Formula & Space group & Case & Theory & Remark & Result & experiment \\
\hline
InPS3Se & P1 & -3% uniaxial strain along [001] & evGW@r2SCAN & - & calculated minimum vertical band gap 4.009 eV & - \\
orthorhombic cesium lead bromide & - & +2.4% [100] uniaxial strain & GGA-PBEsol & - & calculated minimum vertical band gap 2.877 eV & - \\
orthorhombic Hf3Co3Ni3In2Ga & Imm2 & - & PET-OMat-S (machine-learned potential) & - & cell volume per atom 14.9 Å^3/atom & - \\
orthorhombic Sc2Ru3Ga & Cmmm & cell parameters taken from Sc2Ru3Sn & OFR2 & - & density of states within about 0.2 eV of the Fermi energy 0.995 states/eV per atom & - \\
rhombohedral ScCuS2 & R3m & - & r2SCAN meta-GGA & - & formation energy -1.49 eV per atom & - \\
ScGe2SbS5 & Cm & - & PET-OMat-S (machine-learned potential) & - & formation energy -0.67 eV per atom & - \\
Na2BrCl & P4/mmm & - & M05 & - & calculated band gap E_g 7.12 eV & - \\
orthorhombic SrAuZnSi2 & F222 & - & r2SCAN+rVV10+SOC & - & cell volume per atom 19.0 Å^3/atom & - \\
orthorhombic LiSi2P3 & Imm2 & - & HSE06 hybrid DFT & - & lowest zone-center optical phonon frequency (negative if imaginary) 103.4 cm^-1 & - \\
rock-salt InN & Fm-3m & +0.5% uniaxial strain along [111] & GGA-PBEsol & without LO-TO splitting & highest-frequency Γ mode without LO–TO splitting 270 cm^-1 & InN (F-43m): highest zone-centre phonon = 457 cm⁻¹ (film, Raman scattering) \\
monoclinic Hg2Te2Se3S & Cm & +1.5% equibiaxial strain in (001) & r2SCAN+D3(BJ) & - & maximum distance from Se to its first-shell neighbors 2.826 Å; lattice strain perpendicular to the (001) planes -0.707 % & - \\
trigonal SrLaAg2Sb2 & P-3m1 & - & GGA-PBEsol & - & lowest zone-center optical phonon frequency (negative if imaginary) 54.53 cm^-1 & - \\
tetragonal Cs4TlCl5 & I4 & +1.2% [100] uniaxial strain & N12-SX & - & calculated band gap E_g 5.26 eV & - \\
CsLuO2 & P63/mmc & - & PET-OMAD-S (machine-learned potential) & - & lowest zone-center optical phonon frequency (negative if imaginary) 55.21 cm^-1 & - \\
rhombohedral K7TaO6 & R3 & - & OFR2 & - & cell volume per atom 17.5 Å^3/atom & - \\
tetragonal HfGe2SiO8 & I-4m2 & - & r2SCAN meta-GGA & without LO-TO splitting & highest-frequency Γ mode without LO–TO splitting 996 cm^-1 & - \\
AgNi2Co3 & P4/mmm & - & r2SCAN meta-GGA & - & magnetization M 1.17 μB per atom & - \\
orthorhombic Au5Al3 & Cmmm & - & GGA-PBEsol & - & density of states within about 0.2 eV of the Fermi energy 0.229 states/eV per atom & - \\
K2NiF4-type dicalcium silicate & - & +0.8% [110] uniaxial strain & r2SCAN meta-GGA & - & a-axis length 3.581 Å; lattice constant c 11.61 Å; crystallographic density D_x 3.844 g/cm^3; mean distance to the closest neighbouring atom 1.941 Å; shortest O–X distance (X in the first shell) 1.790 Å; maximum distance from O to its first-shell neighbors 1.802 Å & unstrained Ca2SiO4 (I4/mmm): a = 3.564, c = 11.66 Å (powder); unstrained Ca2SiO4 (phase not stated): density = 3.27 g/cm³ (monoclinic) \\
tetragonal aluminum phosphide & P42/mnm & -3% equibiaxial strain in (100) & r2SCAN meta-GGA & - & calculated minimum vertical band gap 2.535 eV & unstrained AlP (zincblende, F-43m): smallest direct gap = 3.63 eV (4 K, optical) \\
wurtzite beryllium telluride & - & P = 4 GPa & GGA-PBEsol & - & cell volume per atom 20.8 Å^3/atom & - \\
cubic Mg3Te2Cl2 & I213 & - & GGA-PBEsol & - & cell volume per atom 24.6 Å^3/atom & - \\
rhombohedral MnRhF6 & R-3 & cell parameters taken from CoRhF6 & PET-OMat-S (machine-learned potential) & without LO-TO splitting & highest-frequency Γ mode without LO–TO splitting 533 cm^-1 & - \\
monoclinic ZnCdHg3STe4 & Cm & - & MACE-MPA-0 (machine-learned potential) & - & formation energy -0.30 eV per atom & - \\
cubic NiZnAs & F-43m & - & r2SCAN meta-GGA & - & formation energy -0.26 eV per atom & - \\
hexagonal Zr4AlC2P & P-6m2 & - & GGA-PBEsol & without LO-TO splitting & highest-frequency Γ mode without LO–TO splitting 543 cm^-1 & - \\
rhombohedral WCu5 & R32 & - & GGA-PBEsol & - & B_0 193 GPa & - \\
tetragonal AgGaGeSe4 & I-4 & +2.4% [100] uniaxial strain & GGA-PBEsol & - & lowest zone-center optical phonon frequency (negative if imaginary) 48.98 cm^-1 & - \\
K3SbS2Se2 & Fmm2 & - & HSE12s & - & calculated band gap E_g 2.91 eV & - \\
orthorhombic ZnCd2S3 & Cmc21 & - & GGA-PBEsol & - & low-frequency dielectric constant 9.5 & - \\
CoSi & Immm & - & HSE06 hybrid DFT & - & density of states within about 0.2 eV of the Fermi energy 0.203 states/eV per atom; average Fermi velocity 5.124 10⁵ m/s & - \\
zinc-blende cadmium sulfide & - & +2% strain along the [110] axis, no transverse cell relaxation & SOGGA11-X & - & calculated minimum vertical band gap 3.772 eV & unstrained CdS (sphalerite, F-43m): band gap = 2.42 eV (298 K) \\